Calculated properties

VMoN in P4/nmm
functional: hybrid DFT (HSE06)
lowest optical phonon at the zone centre (negative if imaginary): 129.3 cm⁻¹

WMoNaK3O8 in P3m1, [11-20] axis strained uniaxially by +1%
functional: MACE-MPA-0 (machine-learned potential)
remark: doubtful: the cells may differ in a second way, such as a distortion that only some of them made, so their differences needn't come from the stated change
lowest optical phonon at the zone centre (negative if imaginary): 25.33 cm⁻¹

Zn2Sr3Ba in P4mm, [001] axis strained uniaxially by +1%
functional: DFT (PBEsol)
lowest optical phonon at the zone centre (negative if imaginary): 31.47 cm⁻¹

chalcopyrite CdSnAs2 in I-42d, +1.6% biaxial strain in the (110) plane, other dimensions held
functional: DFT (PBEsol)
lowest optical phonon at the zone centre (negative if imaginary): 43.96 cm⁻¹

GaCu2ScO4 in P-3m1
functional: PET-OMat-S (machine-learned potential)
lowest optical phonon at the zone centre (negative if imaginary): 45.30 cm⁻¹
mean lattice thermal conductivity at 300 K: 12.39 W/(m K)
lattice thermal conductivity across the c axis at 300 K: 10.06 W/(m K)
lattice thermal conductivity along the c axis at 300 K: 17.05 W/(m K)
mean lattice thermal conductivity at 300 K with a single isotope of each element: 12.58 W/(m K)

Sc3GeO in Pm-3m
functional: vdW-DF3-opt2
lowest optical phonon at the zone centre (negative if imaginary): 130.2 cm⁻¹

ZnMgO2 in P-4m2, under biaxial strain of -1% in the (001) plane
functional: DFT (PBEsol)
lowest optical phonon at the zone centre (negative if imaginary): 106.2 cm⁻¹
mean lattice thermal conductivity at 300 K: 32.06 W/(m K)
lattice thermal conductivity across the c axis at 300 K: 36.85 W/(m K)
lattice thermal conductivity along the c axis at 300 K: 22.49 W/(m K)
mean lattice thermal conductivity at 300 K with a single isotope of each element: 34.32 W/(m K)

Ag2CaGe in R-3m
functional: DFT (PBEsol)
lowest optical phonon at the zone centre (negative if imaginary): -48.11 cm⁻¹

SnCdCu2Te4 in I-42m, [001] axis strained uniaxially by -0.8%
functional: DFT (PBEsol)
lowest optical phonon at the zone centre (negative if imaginary): 41.16 cm⁻¹

cubic indium nitride, under biaxial strain of +2.4% in the (001) plane
functional: DFT (PBEsol)
lowest optical phonon at the zone centre (negative if imaginary): 423.5 cm⁻¹
mean lattice thermal conductivity at 300 K: 108.6 W/(m K)
lattice thermal conductivity across the c axis at 300 K: 110.7 W/(m K)
lattice thermal conductivity along the c axis at 300 K: 104.5 W/(m K)
mean lattice thermal conductivity at 300 K with a single isotope of each element: 110.0 W/(m K)
experimental value: unstrained InN (P63mc): thermal conductivity 1.2 W/(cm K), thermal conductivity 120 W/(m K) (295 K)

Ba2GaNbO6 in Fm-3m
functional: DFT (r2SCAN)
lowest optical phonon at the zone centre (negative if imaginary): 130.8 cm⁻¹
mean lattice thermal conductivity at 300 K: 7.165 W/(m K)
mean lattice thermal conductivity at 300 K with a single isotope of each element: 7.198 W/(m K)

Y3AsTe2 in P-3m1, +1.5% (0001) biaxial strain, out-of-plane dimension fixed
functional: DFT (PBEsol)
lowest optical phonon at the zone centre (negative if imaginary): 80.35 cm⁻¹

Nb3Ta2HfN6 in P-6m2
functional: PET-OMat-S (machine-learned potential)
lowest optical phonon at the zone centre (negative if imaginary): 69.03 cm⁻¹

Zn3CdO4 in P-4m2
functional: DFT (PBEsol)
lowest optical phonon at the zone centre (negative if imaginary): 63.24 cm⁻¹
mean lattice thermal conductivity at 300 K: 14.87 W/(m K)
lattice thermal conductivity across the c axis at 300 K: 18.05 W/(m K)
mean lattice thermal conductivity at 300 K with a single isotope of each element: 15.79 W/(m K)

AlGa5As4Sb2 in Pmm2
functional: DFT (r2SCAN)
lowest optical phonon at the zone centre (negative if imaginary): 50.56 cm⁻¹

Nb3TaC2As2 in P3m1, in the TaNb3C2P2 lattice
functional: DFT (r2SCAN)
lowest optical phonon at the zone centre (negative if imaginary): 114.7 cm⁻¹